Simulation summary

Crystal	Space group	System	measured	Method	Result
Pb3CdTe4	P-43m	-	-	PBE0	theoretical E_g^dir 1.953 eV
SrHfO3	R-3c	-	SrHfO3 (Pnma): band gap = 6.1 eV (film, spectroscopic ellipsometry)	MS-B86bl	theoretical E_g^dir 4.479 eV
AgLi2IrH6	P-3m1	-	-	HSEsol	theoretical E_g^dir 3.677 eV
InAl5As3P3	P3m1	1.5 GPa	-	HSE06	theoretical E_g^dir 2.103 eV
CoTeBr	P3m1	-	-	HSE06	theoretical E_g^dir 2.305 eV; direction-averaged hole mass m_h (harmonic mean) 0.735 m0
alpha-tetrathiafulvalene (C6H4S4)	-	6 GPa	-	HSE06+D3(BJ)	theoretical E_g^dir 1.630 eV
ScIn2YN4	Pmm2	-	-	WC	theoretical E_g^dir 1.585 eV
zincblende AlN	-	applied [110]–[001] shear of +1.5%	AlN (F-43m): smallest direct gap = 5.93 eV (film, spectroscopic ellipsometry)	HSE06	theoretical E_g^dir 5.528 eV; direction-averaged hole mass m_h (harmonic mean) 0.652 m0; strain-induced change in total energy 1.427 meV atom⁻¹; shear stress σ_s 2.941 GPa
α-TeO2	-	-	smallest direct gap = 3.79 eV (alpha-TeO2 (paratellurite), powder, diffuse reflectance spectroscopy)	PBEsol	theoretical E_g^dir 2.926 eV
CN	Pnnm	at 16 GPa	-	HSE12s	theoretical E_g^dir 6.591 eV; direction-averaged hole mass m_h (harmonic mean) 0.635 m0
stannite-type CuMn2InSe4	I-42m	uniaxial strain ε = +0.5% along [110]	-	LC-ωPBE	theoretical E_g^dir 6.440 eV; highest spin moment of any atom 4.535 μ_B
hawleyite (CdS)	-	applied [110]–[001] shear of +0.75%	unstrained CdS (F-43m): band gap = 2.5 eV	r2SCAN	theoretical E_g^dir 1.528 eV
Pb2ZnGe2O7	P-42_1m	-	-	MS2	theoretical E_g^dir 2.442 eV
C5FeS5	C2/c	-	-	MS-PBEl	theoretical E_g^dir 2.290 eV
fcc Rn	-	starting from cubic close packing	-	HSE06+D3	theoretical E_g^dir 6.067 eV; polycrystalline shear modulus in the Voigt-Reuss-Hill approximation 0.94 GPa; Hill Young's modulus E_H 2.39 GPa; c11 2.42 GPa; c12 1.37 GPa; c44 1.40 GPa
C18Br6	Fdd2	-	-	evGW@r2SCAN	theoretical E_g^dir 3.138 eV
Ba2La2O5	P2_1/c	-	-	evGW0@r2SCAN	theoretical E_g^dir 5.921 eV
SrZnOTe	P6_3mc	-	-	HSE06	theoretical E_g^dir 2.974 eV
Ge3Si	P21/m	-1% biaxial strain in the (001) plane	-	HSE06	theoretical E_g^dir 0.491 eV
CsLaSTe	R3m	-	-	N12	theoretical E_g^dir 1.980 eV
BaCu2O2	I4_1/amd	biaxially strained by +3% in the (001) plane	-	optB88-vdW	theoretical E_g^dir 1.387 eV
Y3Al3In2N8	P2/m	-	-	PBEsol	theoretical E_g^dir 2.042 eV
Cd4HgS4Te	Cm	-	-	HSE06	theoretical E_g^dir 1.022 eV
GeS2	P4_12_12	-	-	r2SCAN	theoretical E_g^dir 2.627 eV